Computed values

With PBEsol, we obtain for K3OBr [Pm-3m] a volume of 27.7 Å³ per atom.
Calculations on MgRh2Al [P4/mmm] with r2SCAN yield a volume of 13.9 Å³ per atom.
With r2SCAN, we obtain for Pb2Sn2SeS2Te [Pmmm] a volume of 28.3 Å³ per atom.
Calculations on TaNi3 [Pm-3m] with r2SCAN yield a volume of 12.1 Å³ per atom. When TaNi3 (Pmmn) is measured, the volume is 12.22 Å³/atom (diffraction).
Calculations on Ti6PdIn [Pm-3] with mBEEF yield a volume of 16.7 Å³ per atom.
Calculations on K4H2ClBr [P2/m] (under an applied pressure of 6 GPa) with r2SCAN yield a volume of 22.2 Å³ per atom.
Calculations on IrPt3Rh4 [R-3m] (under an applied pressure of 4.5 GPa) with PBEsol yield a volume of 13.9 Å³ per atom.
With r2SCAN, we obtain for Na2MnSnS4 [I-4] (+3% biaxial strain in the (001) plane) a volume of 25.1 Å³ per atom.
Calculations on A15 Ta3Au (+0.5% [001] uniaxial strain) with HSE06 yield a volume of 17.8 Å³ per atom. Experiment gives unstrained Ta3Au (Pm-3n) a volume of 17.78 Å³/atom (diffraction).
Calculations on Zn4Hf4BiSb3 [I4mm] with r2SCAN yield a volume of 21.3 Å³ per atom.
With r2SCAN, we obtain for Al2BP3 [Imm2] a volume of 17.3 Å³ per atom.
Calculations on Ti2AlC [R3m] with SCAN yield a volume of 13.8 Å³ per atom.
Calculations on In2SnS [I-42d] with r2SCAN yield a volume of 31.1 Å³ per atom.
With GFN1-xTB (tight binding), we obtain for InGaAlP3 [P3m1] (+0.5% isotropic strain within the (0001) plane) a volume of 23.4 Å³ per atom.
With r²SCAN+D3(BJ), we obtain for SrPd [Cmcm] a volume of 26.4 Å³ per atom.
Calculations on Ti3Ru3C2N4 [P3m1] with r2SCAN yield a volume of 10.1 Å³ per atom.
Calculations on CuBr3 [C2/m] with r²SCAN+D3(BJ) yield a volume of 24.7 Å³ per atom.
With SG4, we obtain for wurtzite BeO [P63mc] (+2% uniaxial strain along [1-100]) a volume of 6.9 Å³ per atom. Experiment gives unstrained BeO (P63mc) a volume of 6.90 Å³/atom (diffraction).
Calculations on BeZn2OTe2 [P6_3mc] with HSE06 yield a volume of 21.2 Å³ per atom.
Calculations on Mn3Si [Pm-3m] with r²SCAN+rVV10 yield a volume of 11.9 Å³ per atom. In experiments on Mn3Si (Fm-3m), the volume is 11.71 Å³/atom (diffraction).
With rVV10, we obtain for ZrWSe3Te [P3m1] (at 4 GPa) a volume of 22.6 Å³ per atom.
Calculations on LaTaNi2Ge2 [P-3m1] with MS0 yield a volume of 17.3 Å³ per atom.
Calculations on CuAl2-type Fe2B (under an applied pressure of 4 GPa) with HSE06 yield a volume of 9.3 Å³ per atom. Measurements on Fe2B (I4/mcm) at ambient pressure find a volume of 9.24 Å³/atom (diffraction).
With HSE06, we obtain for FeMn3B2 [Fmm2] a volume of 8.3 Å³ per atom.